compound & symmetry & system & measured & theory & remark & result \\
\hline
monoclinic SrHI$_{3}$O$_{9}$ & P2$_{1}$/c & - & - & BEEF-vdW & - & formation energy -0.86 eV per atom \\
monoclinic Rb$_{3}$Ta$_{2}$AsS$_{11}$ & Cc & - & - & optB86b-vdW & - & formation energy -0.92 eV per atom \\
trigonal BaCu$_{2}$GeS$_{4}$ & P3$_{1}$21 & - & band gap = 2.47 eV (powder) & HSE06 & - & calculated bandgap energy 2.47 eV \\
antifluorite dilithium telluride & - & - & formation enthalpy = -85 kcal/mol, or -1.23 eV/atom (298 K) & vdW-DF2 & - & formation energy -1.15 eV per atom \\
SrGa2S4 & Fddd & on the r2SCAN structure & - & B3LYP & - & calculated lowest direct bandgap 4.32 eV \\
seligmannite PbCuAsS$_{3}$ & - & - & static permittivity = 40 (seligmannite, 295 K, at 2 GHz) & PBEsol & - & static dielectric constant κ 23.1 \\
monoclinic Na$_{2}$CdGe$_{2}$Se$_{6}$ & Cc & - & - & revPBE & it relaxed far from the starting structure & a 8.680 Å; cell length b 13.369 Å; c-axis length 12.833 Å; unit cell parameter beta 101.01 degrees \\
cubic Fe$_{3}$Al$_{2}$Si$_{3}$O$_{12}$ & Ia-3d & - & volume = 9.54 Å³/atom (100 K, diffraction) & r²SCAN+U & - & volume per atom 9.6 A^3/atom \\
orthorhombic lanthanum rhodium oxide & Pnma & - & volume = 12.43 Å³/atom (294 K, diffraction) & r²SCAN+rVV10 & - & volume per atom 12.4 A^3/atom \\
triclinic barium zinc diphosphate & P-1 & - & - & HSE06 & - & high-frequency relative permittivity 2.71 \\
pyrite-type platinum diantimonide & - & - & C11 = 260 GPa (pyrite, single crystal, 298 K, ultrasonic pulse-echo), C12 = 68 GPa (pyrite, single crystal, 298 K, ultrasonic pulse-echo) & PBEsol & - & effective isotropic shear modulus μ 63.1 GPa; aggregate Young's modulus 161 GPa; isotropic Poisson's ratio 0.278; elastic constant C$_{11}$ 238 GPa; elastic constant C$_{12}$ 62.0 GPa; elastic constant C$_{13}$ 62.0 GPa \\
orthorhombic Dy$_{4}$GaSbS$_{9}$ & Aea2 & - & a = 13.476, b = 13.81, c = 14.011 Å (293 K, diffraction, on the paper's own axes) & r2SCAN & - & a 13.488 Å; cell length b 13.842 Å; c-axis length 14.099 Å \\
orthorhombic caesium tetrachloromercurate & Pnma & - & a = 9.789, b = 7.541, c = 13.418 Å (diffraction, on the paper's own axes) & B3LYP & - & a 10.103 Å; cell length b 7.967 Å; c-axis length 14.409 Å \\
Li2EuGeS4 & I-42m & - & - & vdW-DF2 & - & net magnetization 0.87 Bohr magnetons per atom \\
alpha-ZrSi & Pnma & - & a = 6.968, b = 3.778, c = 5.291 Å (diffraction, on the paper's own axes) & LAK & - & a 7.077 Å; cell length b 3.810 Å; c-axis length 5.356 Å \\
cubic GdPd$_{3}$ & Pm-3m & - & saturation moment per atom = 1.75 μB (cubic AuCu3 type, 1.8 K, isothermal magnetisation) & r2SCAN & in its own antiferromagnetic order & net magnetization 0.00 Bohr magnetons per atom \\